Calculated properties

* NaCs$_3$Te$_4$ (Immm, No. 71): r2SCAN+rVV10 total magnetic moment per atom 0.0 μB per atom
* IrCuBa$_2$O$_6$ (I4/m, No. 87): r2SCAN meta-GGA largest site-resolved magnetic moment 1.09 μ_B, saturation magnetisation μ_0M_s 0.00 T, ferromagnetic stabilization energy relative to the lowest competing magnetic order -17 meV per magnetic atom
* B2 AlPd, neutral Pd vacancy: r2SCAN with the RPA's correction V_Pd formation energy (RPA-corrected) 1.66 eV
* rock-salt LaTe (Fm-3m), (100) surface: r2SCAN+rVV10 specific surface energy 0.6 J/m^2
* Cu$_2$SrAs$_2$ (I4/mmm, No. 139): r2SCAN+rVV10 atomic volume 19 Å³/atom
* Ga$_2$Au$_4$Na (P2$_1$/c, No. 14): r2SCAN meta-GGA atomic volume 18 Å³/atom; vs experiment: volume 18.04 Å³/atom (293 K, diffraction)
* inverse spinel SnZn$_2$O$_4$ (Imma, No. 74): r2SCAN meta-GGA clamped-ion permittivity ε$_∞$ computed with the r2SCAN functional 4.06; vs experiment: SnZn2O4 (Fd-3m): electronic permittivity 4.13 (film, optical reflectance)
* SnGe$_2$Si (I-42d, No. 122): HSE06 hybrid DFT calculated energy band gap 1.0 eV
* AgLa$_3$GeS$_7$ (20-21) surface (P6$_3$, No. 173): r2SCAN meta-GGA specific surface energy 0.7 J/m^2
* LuTa3O9 (Pnma): HSE06 hybrid DFT calculated direct band gap 4.29 eV
* BiAlB$_2$O$_6$ (C2, No. 5): DD-r2SCANH with spin-orbit coupling bandgap difference (lowest direct − fundamental, DD-r2SCANH) 0.23 eV
* Ru$_3$Nb$_2$Ge$_2$ (01-15) surface (R3m, No. 160): r2SCAN meta-GGA (remark: may be polar) specific surface energy 2.3 J/m^2